Simulation summary

| Compound | Space group | Case | Method | Result | lab value |
|---|---|---|---|---|---|
| cubic Sc2O3 | Ia-3 | - | r2SCAN | atomic volume 11.9 A^3/atom | volume = 11.80 Å³/atom (diffraction) |
| AgAsS2 | No. 15 | - | r2SCAN+rVV10 | theoretical density 5.11 g/cc; E_compound − E_competing phases 30 meV per atom; energy of cohesion 3.24 eV per atom | AgAsS2 (smithite, C2/c): density = 4.926 g/cm³ (calculated from measured cell, X-ray) |
| LaOI | No. 129 | - | r2SCAN | clamped-ion dielectric permittivity ε(∞) 4.28; frequency of the lowest-lying optical mode 56 1/cm; maximum vibrational wavenumber 519 1/cm | - |
| KLiBr2 (potassium lithium bromide) | No. 36 | - | r2SCAN | ε(0) 6.0 | - |
| CaRhBN | No. 129 | - | linear response in PBEsol | electron-phonon coupling constant λ 0.46 | - |
| V2WOs2Si (vanadium tungsten osmium silicide) | No. 123 | - | PBEsol | magnetic moment 0.00 μ_B/atom | - |
| K6HCl3 | No. 156 | compare: mixture | BEEF-vdW against the same mixture | formation energy from competing phases (BEEF-vdW) 35 meV per atom | - |
| KPt3(CN)7 | No. 20 | - | HSE06, on the structure from r2SCAN, of the electrons alone, at long wavelengths | birefringence at the HSE06 level 0.216; refractive index n (HSE06) 1.794 | - |
| rhombohedral Ba2BiTaO6 | - | - | DD-r2SCANH with spin-orbit coupling | computed VBM–CBM gap 3.55 eV | Ba2BiTaO6 (R-3): band gap = 3.2 eV (film, 40 nm, optical absorption) |
| HfZnAs2 | P3m1 | - | HSE06 | theoretical density 7.51 g/cc | - |
| delafossite CoPtO2 | - | - | r2SCAN, for the best-conducting or the mean polarisation | lowest plasmon resonance energy (max-conductivity or avg. polarization) 5.24 eV | - |
| NaIrCdH6 | F-43m | - | DD-r2SCANH with spin-orbit coupling | computed VBM–CBM gap 5.33 eV | - |
| Sr2Ca intermetallic | No. 62 | - | HSE06 | magnetic moment 0.00 μ_B/atom | - |
| Zn2BeI6 | C222 | - | HSE06 | computed VBM–CBM gap 3.73 eV | - |
| BaCu2O2 (barium copper oxide) | No. 141 | - | HSE06 | magnetic moment 0.00 μ_B/atom | - |
| SbOF3 | No. 2 | - | an independent-particle absorption spectrum (r2SCAN+rVV10, shifted to HSE06's gap) | birefringence at 589 nm 0.101; real refractive index (589 nm) 1.64; computed energy of the absorption threshold above the fundamental gap 0.51 eV | - |